First-principles data

With r2SCAN, we obtain for the (001) face of CuPt2 [Cmcm, no. 63] (d_slab = 7.7 Å) a mean NN distance of 2.650 Å, a film thickness (nucleus to nucleus) of 5.707 Å and a minimum distance between any two atoms of 2.622 Å.

Calculations on the (010) face of SSe2Sr3 [Immm, no. 71] (d_slab = 9.2 Å) with r2SCAN yield an ionization potential (IP) of 4.66 eV.

Calculations on HfO4Zr [Pc, no. 7] with PBEsol yield an a of 5.048 Å, a b lattice parameter of 5.026 Å, a length of lattice vector c of 5.231 Å, a density of 8.351 g cm⁻³, a mean NN distance of 2.060 Å and a cell angle beta (conventional cell) of 90.19 deg.

With PBEsol, we obtain for Ga substituting for Cu (site 2 of 2) in famatinite Cu3SbS4 [I-42m] (1 in 12) a N(E) within ~0.4 eV of EF of 0.379 states/eV per atom.

With GAM, we obtain for the (010) face of K2Li2S4Th [C2/m, no. 12] (d_slab = 4.1 Å) an electron affinity of 2.21 eV.

Calculations on the (100) surface of BaPtZn3 [I4mm] (6.6 Å film) with LDA yield a N(E) within ~0.2 eV of EF of 0.394 states/eV per atom.

With r2SCAN, we obtain for the (100) face of FeS2Tl [C2/m, no. 12] (d_slab = 5.0 Å) a WF of 4.31 eV.

With HSE06, we obtain for a neutral vacant Mg site (next to 4 Mg and 4 Sc) in Mg2ScZn [F-43m, no. 216] (32-atom host supercell) a N(E) within ~0.4 eV of EF of 0.370 states/eV per atom.

Calculations on a neutral vacant Mo site in GeMoO4 [I41md, no. 109] (24-atom supercell, referenced to the pure elements) with PBEsol yield a ΔEf of 3.85 eV.

Calculations on Ag2Au10La [P-1, no. 2] with vdW-DF2 yield a N(E) within ~0.4 eV of EF of 0.301 states/eV per atom.

With PBEsol, we obtain for the neutral H interstitial in Ca5Se4Te [I4/m, no. 87] (30-atom supercell, referenced to the pure elements) a ΔEf of 1.70 eV.

With SevenNet-0+D3(BJ) (machine-learned potential), we obtain for a sheet of As2OS2 [P1] (1 layer) an energy of cleavage of 0.35 J m-2.

Calculations on Bi substituting for Te (site 2 of 3) in a sheet of Hf2TaS3Te3 (1 in 9) with r2SCAN (remark: doubtful) yield a WF of 4.60 eV.

With mBEEF, we obtain for the (100) surface of In3Al2AsSb4 [C2] (19.8 Å film) (remark: doubtful: it includes the strain energy of another functional's geometry) a surface energy of 0.72 J m-2.

With MS-PBEl, we obtain for MnRhCl6 [C2] (remark: doubtful) an effective mass of electrons of 2.90 m_0.

Calculations on NbO4Sc [C2/m, no. 12] with HSE12s yield a calculated bandgap energy of 5.18 eV. When NbO4Sc (monoclinic wolframite-type, P2/c) is measured, the band gap is 4.8 eV (powder, UV-vis diffuse reflectance).

With HISS, we obtain for the (001) face of Ag3Au2Pd2 [C2/m, no. 12] (d_slab = 12.5 Å) (remark: doubtful: it includes the strain energy of another functional's geometry) a surface energy of 1.04 J m-2.

With HSE03, we obtain for the (100) face of Ba2O5RbTa [Immm, no. 71] (d_slab = 4.0 Å) a calculated bandgap energy of 3.11 eV.

Calculations on CaPtGa2 [Cmcm] with r2SCAN yield a volume per atom of 19.1 Å³ per atom.

With r2SCAN, we obtain for the (010) surface of Sr3InAlSi2 [Imm2] (4.8 Å film) a surface energy of 0.77 J m-2.

Calculations on a (001)-oriented film of RhSb (~10 Å thick, outermost Sb replaced by As) with PBEsol yield a WF of 4.89 eV.

Calculations on the (110) face of GaSc3Zn2 [P4/mmm, no. 123] (d_slab = 7.0 Å) with HSE06 yield a N(E) within ~0.2 eV of EF of 0.674 states/eV per atom.

With PBEsol, we obtain for AgCl6Cs2Ir [Fm-3m, no. 225] an effective mass of electrons of 0.37 m_0.

Calculations on a S dopant on a Cl site in ClF6K [R-3, no. 148] (site fraction 1/4) with PBEsol (remark: doubtful: the cell's symmetry or starting geometry may have kept it from a lower structure) yield a calculated maximum gap around the Fermi energy of 2.926 eV and a calculated energy gap between occupied and unoccupied states of 0.000 eV.

With HSE06, we obtain for the (110) face of O4RuTa [I41md, no. 109] (d_slab = 9.6 Å) (remark: doubtful: it includes the strain energy of another functional's geometry) a surface energy of 1.41 J m-2.

With HSE06+D3(BJ), we obtain for a freestanding sheet of ScTe3 [Cmcm, no. 63] (1 ML) a calculated bandgap energy of 0.00 eV.

With r2SCAN+D3(BJ), we obtain for P substituting for N (site 2 of 2) in Hf2Ti3N4 [P-3m1] (1 in 16) a N(E) within ~0.4 eV of EF of 0.412 states/eV per atom.

With WC, we obtain for BaO3Sn2 [Imma, no. 74] (remark: doubtful: it includes the strain energy of another functional's geometry) a formation energy per atom of -1.85 eV per atom.

Calculations on a neutral vacant Bi site in Bi2RuSc6 [P-62m, no. 189] (27-atom host supercell) with LDA yield a N(E) within ~0.4 eV of EF of 1.137 states/eV per atom.

With optB86b-vdW, we obtain for neutral antisite Hf on the Pt sublattice (site 3 of 4) in BiHf2Pt9 [P4/mmm, no. 123] (24-atom host supercell) a N(E) within ~0.4 eV of EF of 0.496 states/eV per atom.

With SevenNet-0+D3(BJ) (machine-learned potential), we obtain for β-Mg2O7P2 a formation energy per atom of -2.65 eV per atom.

With rSCAN, we obtain for a Cd dopant on a Na site (site 2 of 2) in BiNa2O6Ta [R3, no. 146] (site fraction 1/8) (remark: doubtful: it includes the strain energy of another functional's geometry) a ΔE_sub of 1.13 eV.